First-principles data

Crystal, Symmetry, Case, Method, Result, expt.
SrTaH7, "P21/m, #11", -, DFT-HSE06, theoretical Eg^dir 2.661 eV, -
fcc Ar, -, at 6 GPa, MS1, theoretical Eg^dir 10.76 eV, Ar (Fm-3m) at ambient pressure: band gap 14.2 eV (exciton series limit in absorption and reflection)
InAl4PSb4, "I-4, #82", at 1 GPa, DFT-HSE06, theoretical Eg^dir 2.092 eV; G_VRH 33.61 GPa; VRH-averaged elastic modulus E 85.77 GPa; single-crystal elastic constant C11 101.9 GPa; single-crystal elastic constant C12 41.40 GPa; single-crystal elastic constant C13 48.10 GPa, -
Sn3PtS7Te, "R3m, #160", +3% uniaxial strain along [0001], DFT-HSE06, theoretical Eg^dir 1.239 eV; hole conductivity effective mass (directional harmonic mean) 0.544 mₑ; strain energy 6.427 meV atom⁻¹; longitudinal stress in uniaxial tension (+) or compression (−) 2.898 GPa, -